SiGeO<sub>4</sub> in No. 1, neutral vacancy on the Si sublattice (site 2 of 2), 24-atom cell
functional: DFT-PBE
total magnetic moment per cell: 4 μ_B
highest spin moment of any atom: 0.821 μ_B

TiCoSi in No. 157, substitutional Bi on the Si site (next to 3 Co and 6 Ti), 1 in 9
functional: SevenNet-l3i5 (machine-learned potential)
substitution energy E<sub>sub</sub>: 2.68 eV

Au<sub>5</sub>Sn in No. 155, substitutional Sb on the Sn site, 1 in 4
functional: DFT-PBE
remark: doubtful
density of states N(E) averaged over approximately E<sub>F</sub> ± 0.4 eV: 0.262 states/eV per atom

potassium tetrafluorogallate in No. 119, (100) face, 14.9 Å film
functional: DFT-PBEsol
remark: doubtful: the pseudopotential, basis or grid may have caused an error
average distance from each atom to its closest neighbor: 1.968 Å
smallest interatomic separation: 1.830 Å

zinc-blende MgSe in F-43m, (110) surface, 10.5 Å film
functional: HSE06@PBE
EA: 3.19 eV

TiSi in Cmmm, (010) surface, 12.6 Å film
functional: DFT-PBE
surface formation energy: 1.15 J/m^2

Bi2Sb2Se3Te3 in Cm, neutral Bi-on-Sb antisite (site 1 of 2), 30-atom cell, from the pure elements
functional: PBE+D3(BJ)
formation energy: -0.27 eV

CrMnAlSb in No. 4, (001) face, 9.9 Å film
functional: DFT-PBE
work function: 4.17 eV

4H-germanium, (0001) face, 20.0 Å film, hydrogen-capped
functional: DFT-r2SCAN
film thickness t between the outermost non-hydrogen atom centers: 17.15 Å
shortest distance between non-H atoms: 2.441 Å

lanthanum gallium oxide, slab cut parallel to the (100) plane, about 8 Å thick, with S for the outermost O
functional: PBEsol+D3(BJ)
EA: 4.79 eV

alpha-TiCl3 in R-3, sheet, 2 layers
functional: DFT (LDA)
magnetic moment per atom: 0.25 Bohr magnetons per atom

Ge2SiC in Cm, neutral C vacancy (site 1 of 2), 32-atom cell
functional: DFT-PBEsol
average outward displacement of the defect's nearest neighbors: -0.140 Å
max. displacement of host atoms: 0.276 Å

alpha-V2O5 in Pmmn, (010) surface, 17.5 Å film
functional: DFT-HSE06
computed E<sub>g</sub> (direct): 2.877 eV
experiment: bulk V2O5 (Pmmn): smallest direct gap = 2.3 eV (powder, diffuse reflectance)

monoclinic magnesium wolframate, (001) face, 4.9 Å film
functional: HSE06@PBE
VBM depth below vacuum: 8.95 eV

Al<sub>7</sub>P<sub>6</sub>As in No. 8, neutral vacancy on the Al sublattice (site 4 of 7), 42-atom cell, from the pure elements
functional: DFT (LDA)
remark: doubtful: it includes the strain energy of another functional's geometry
formation energy: 5.00 eV

ZrTiSi<sub>2</sub> in No. 26, (010) face, 10.4 Å film
functional: DFT-PBE
surface formation energy: 2.27 J/m^2

PtNiAl<sub>2</sub> in No. 139, (100) face, 4.1 Å film
functional: DFT-PBEsol
work function: 4.85 eV

InAl<sub>5</sub>As<sub>6</sub> in No. 1, neutral vacancy on the As sublattice (site 2 of 6), 24-atom cell
functional: DFT-r2SCAN
average outward displacement of the defect's nearest neighbors: -0.091 Å
max. displacement of host atoms: 0.963 Å

TiVSi4 in Amm2, (010) surface, 8.7 Å film
functional: DFT-r2SCAN
work function: 4.50 eV

ytterbium(II) telluride in No. 225, (001) face, 15.6 Å film
functional: DFT-r2SCAN
remark: 4f levels left out
VBM depth below vacuum: 4.86 eV

CdZnS2 in P3m1
functional: PET-OMat-S (machine-learned potential)
cell volume per atom: 23.1 A^3/atom

Hf<sub>3</sub>Ti<sub>2</sub>N<sub>5</sub> in No. 166
functional: DFT-PBE
density of states N(E) averaged over approximately E<sub>F</sub> ± 0.4 eV: 0.363 states/eV per atom

Bi<sub>2</sub>SbGaTe<sub>6</sub> in No. 8, free-standing 2D crystal, 2 layers
functional: rev-vdW-DF2
VBM depth below vacuum: 5.17 eV

Cd2HgS2Te in P3m1, P substituting for S (next to 3 Cd and 1 Hg), 1 in 8
functional: PBE+D3(BJ)
remark: doubtful: it includes the strain energy of another functional's geometry
substitution energy E<sub>sub</sub>: 1.44 eV